Computed values

We ran HSE06@PBE on a (010) slab of Ga2Al2P3As (Cm) (3.9 Å thick film) and found that its calculated Eg (direct) is 2.884 eV.
We ran HSE06@PBE on a (100) slab of MgHgZnTe3 (Imm2) (6.7 Å thick film) and found that its calculated Eg (direct) is 2.026 eV.
We ran HSE06@PBE on a (010) slab of SnGeO4 (Cmmm) (16.4 Å thick film) and found that its calculated Eg (direct) is 2.515 eV.
When CdSnO3 (C2/m) is calculated with HSE06@PBE, the calculated Eg (direct) is 2.289 eV. When CdSnO3 (Pnma) is measured, the optical gap is 3.0 eV (at an unstated temperature).
We ran HSE06@PBE on a (110) thin film of Cs2PtBr6 (thickness ≈ 8 Å, indices referred to the ordered cell) and found that its calculated Eg (direct) is 2.750 eV.
When a (100) slab of Ga5P4Sb (I-4m2) (3.9 Å thick film) is calculated with DFT (PBEsol), the calculated Eg (direct) is 0.944 eV.
When a 2D sheet of Ge2Sc2S5 (P-3m1) (2L) is calculated with LAK, the calculated Eg (direct) is 1.372 eV.
We ran PBE+D3(BJ) on a 2D sheet of Al2SeS (P-3m1) (1-layer) and found that its calculated Eg (direct) is 2.701 eV.
When a (11-20) slab of PbSnSeTe (R3m) (6.6 Å thick film) is calculated with r2SCAN meta-GGA, the calculated Eg (direct) is 0.826 eV.
We ran HSEsol on a (11-20) slab of Sc2InAlN4 (P3m1) (3.5 Å thick film) and found that its calculated Eg (direct) is 2.778 eV.
When the (11-20) surface of LiNbO3-type ZnSnO3 (R3c) (10.7 Å film) is calculated with PW91, the calculated Eg (direct) is 0.845 eV. In experiments on bulk ZnSnO3 (R3c), the band gap is 3.4 eV.
When a (11-20) slab of InGaAsSb (R3m) (8.6 Å thick film) is calculated with PW91, the calculated Eg (direct) is 0.818 eV.